TiAu2Al (Fm-3m) by MS-PBEl => theoretical bandgap energy 0.00 eV
W2RuSe4 (P-1) by GW (G₀W₀@r2SCAN) => theoretical bandgap energy 1.16 eV
Fe4CoSi(110) surface (P4/mmm), slab thickness = 7.9 Å by hybrid DFT (HSE06) => theoretical bandgap energy 0.00 eV
Ti3Ni2(110) surface (P4/mmm), slab thickness = 6.3 Å by hybrid DFT (HSE06) => theoretical bandgap energy 0.00 eV
FeNiGa6 (Pmn21) by DFT (LDA) => theoretical bandgap energy 0.00 eV
CdZn4S5(100) surface (Imm2), slab thickness = 5.8 Å by r2SCAN+D3(BJ) => theoretical bandgap energy 2.72 eV; vs observed: CdZn4S5 (alloy, F-43m): band gap = 3.25 eV (film, 190 nm, optical absorption)
Sr3PdCu, (010)-oriented film, ~8 Å thick, indexed on the ordered crystal's axes, outermost Sr replaced by Ba by hybrid DFT (HSE06) => theoretical bandgap energy 0.00 eV
Ni5AuIn2 (I4/mmm) by hybrid DFT (HSE06) => theoretical bandgap energy 0.00 eV
Na2ZrCl6 (R-3), two-dimensional structure, layer count 3 by HSEsol => theoretical bandgap energy 4.99 eV
MgSnP (R-3m) by DFT (r2SCAN) => theoretical bandgap energy 0.00 eV
Ti4Nb4Ir (I4/mmm) by r2SCAN+SOC => theoretical bandgap energy 0.00 eV
La3Zn2Al(110) surface (P4/mmm), slab thickness = 5.2 Å by hybrid DFT (HSE06) => theoretical bandgap energy 0.00 eV
Cs2AgAuBr2Cl4 (Fmmm) by DFT (LDA) => theoretical bandgap energy 0.54 eV
Cr2Mn (P-3m1), (10-11) surface, 9.9 Å film by hybrid DFT (HSE06) => theoretical bandgap energy 0.00 eV
Ag8Zn2Ga, (001)-oriented film, ~12 Å thick, indexed on the ordered crystal's axes, outermost Ag replaced by Mg by hybrid DFT (HSE06) => theoretical bandgap energy 0.00 eV
Pd6Cu5Ge(010) surface (Cmmm), slab thickness = 18.9 Å by hybrid DFT (HSE06) => theoretical bandgap energy 0.00 eV
Ga2SeS (P-3m1), two-dimensional structure, 1-layer slab by HSE06@PBE => theoretical bandgap energy 3.12 eV
Zr3RuZn2(10-10) surface (P-3m1), slab thickness = 12.0 Å by r2SCAN+SOC => theoretical bandgap energy 0.00 eV
InGe6Te8 (R-3), two-dimensional structure, 1-layer slab by DFT (LDA) => theoretical bandgap energy 0.00 eV
BaSn5Te6 (C2/m), (010) surface, 20.4 Å film by sX-LDA => theoretical bandgap energy 0.57 eV
K2HOBr (P21/m), (010) surface, 8.4 Å film by hybrid DFT (HSE06) => theoretical bandgap energy 4.82 eV
NaBaHgBi(110) surface (F-43m), slab thickness = 11.3 Å by HISS+SOC => theoretical bandgap energy 0.67 eV
MgAgF4(001) surface (P2_1/c), slab thickness = 5.4 Å by DFT (PBEsol) => theoretical bandgap energy 0.00 eV
Ba2HfS2Se2(001) surface (I4/mmm), slab thickness = 16.2 Å by TASK => theoretical bandgap energy 1.47 eV
clinopyroxene NaFeGe2O6 by DFT (PBEsol) (remark: not the ground state) => theoretical bandgap energy 0.76 eV
Pt2SnBi(11-20) surface (P-6m2), slab thickness = 4.2 Å by DFT (PBEsol) => theoretical bandgap energy 0.00 eV
CoPt3Cu8Al2 (Pm) by DFT (PBEsol) => theoretical bandgap energy 0.00 eV
HfNi2Si2 (P4/nmm), (100) surface, 7.4 Å film by HISS => theoretical bandgap energy 0.00 eV
SrAg2GeSi(100) surface (I4mm), slab thickness = 6.6 Å by hybrid DFT (HSE06) => theoretical bandgap energy 0.00 eV
HgGa2Se2, (010)-oriented film, ~9 Å thick ({11-20} of the parent hexagonal lattice), outermost Se replaced by S by sX-LDA => theoretical bandgap energy 0.90 eV
CsCl-type KF(110) surface, slab thickness = 6.7 Å by LAK => theoretical bandgap energy 5.40 eV; vs observed: bulk KF (rock salt, Fm-3m): band gap = 10.8 eV (mostly low-temperature values)
Zr4I8BrCl3 (Cm) by HSE06+D3 => theoretical bandgap energy 1.03 eV